{"compound": "Ti4S5Se3", "space_group": "P3m1", "system": "P3m1 order with 25% unlike pairs", "method": "r2SCAN", "mean density of states in a window of roughly ±0.4 eV centred on E_F [states/eV per atom]": 0.281}
{"compound": "TiCu", "space_group": "No. 38", "system": "-1% uniaxial strain along [100]", "method": "LDA", "mean density of states in a window of roughly ±0.2 eV centred on E_F [states/eV per atom]": 0.955, "E_strain [meV/atom]": 0.581, "uniaxial stress (tension positive) [GPa]": -1.297}
{"compound": "boron nitride", "space_group": "No. 42", "system": "at 4 GPa", "method": "GFN1-xTB (tight binding)", "theoretical minimum vertical band gap [eV]": 3.750, "observed": "BN (hexagonal (layered), P63/mmc): smallest direct gap = 6.42 eV (film, 300 K, photocurrent excitation spectroscopy)"}
{"compound": "Cd2ZnSe3", "space_group": "No. 156", "method": "Stillinger-Weber (force field)", "stiffness matrix element C44 [GPa]": 25.22, "ν (Hill average)": 0.279, "speed of sound (longitudinal, polycrystalline) [km/s]": 4.173, "isotropic aggregate V_S [km/s]": 2.312, "Debye temperature from elastic constants [K]": 259.2}
{"compound": "PtNiGe2", "space_group": "No. 31", "system": "-1% uniaxial strain along [010]", "method": "PBEsol", "d_max from Pt to its first coordination shell [angstrom]": 2.894, "average lateral strain [%]": 0.406}
{"compound": "MgAl2", "space_group": "No. 69", "method": "PET-OMat-S (machine-learned potential)", "V/N [Å³/atom]": 18.2}
{"compound": "LaCrTeO6", "space_group": "No. 162", "method": "r2SCAN", "theoretical electronic band gap [eV]": 0.00}
{"compound": "Sn2ScTaO6", "space_group": "No. 225", "method": "PBE", "V/N [Å³/atom]": 13.6}
{"compound": "ordered Ga0.875Al0.125N", "space_group": "No. 8", "system": "-0.5% uniaxial strain along [010]", "method": "PBE", "directionally averaged hole effective mass (harmonic mean) [m₀]": 0.472, "E_strain [meV/atom]": 0.273, "uniaxial stress (tension positive) [GPa]": -1.419}
{"compound": "BiSbSe3", "space_group": "No. 9", "system": "+2% biaxial strain in the (100) plane, other dimensions held", "method": "WC", "E_strain [meV/atom]": 6.752, "mean in-plane stress σ_∥ (positive = tensile) [GPa]": 1.907}
{"compound": "AlB4N4As", "space_group": "No. 8", "method": "SevenNet-l3i5 (machine-learned potential)", "remark": "doubtful: it includes the strain energy of another functional's geometry", "E_f [eV per atom]": -0.65}
{"compound": "AuPZr2O6", "space_group": "No. 123", "method": "MACE-MPA-0 (machine-learned potential)", "V/N [Å³/atom]": 13.7}
{"compound": "B1 cerium monotelluride", "system": "+0.75% biaxial strain in the (001) plane", "method": "PBEsol", "mean density of states in a window of roughly ±0.2 eV centred on E_F [states/eV per atom]": 3.925, "⟨v_F⟩ [10⁵ m/s]": 0.977, "spin polarization around the Fermi energy [%]": 75.54, "maximum local spin moment [μ_B]": 0.817, "E_strain [meV/atom]": 1.858, "mean in-plane stress σ_∥ (positive = tensile) [GPa]": 1.209, "observed": "unstrained CeTe (Fm-3m): ordered moment = 0.3 μB (for Ce)"}
{"compound": "Mo5B2Si", "space_group": "No. 140", "system": "at 2.5 GPa", "method": "LDA", "mean density of states in a window of roughly ±0.4 eV centred on E_F [states/eV per atom]": 0.628}
{"compound": "copper monosulfide", "space_group": "No. 131", "system": "+1.6% uniaxial strain along [100]", "method": "optB88-vdW", "mean density of states in a window of roughly ±0.2 eV centred on E_F [states/eV per atom]": 0.407, "⟨v_F⟩ [10⁵ m/s]": 5.959, "E_strain [meV/atom]": 1.169, "uniaxial stress (tension positive) [GPa]": 1.289}
{"compound": "zinc-blende SnC", "space_group": "F-43m", "system": "at 12 GPa", "method": "GW (G0W0 from PBE)", "theoretical minimum vertical band gap [eV]": 1.589}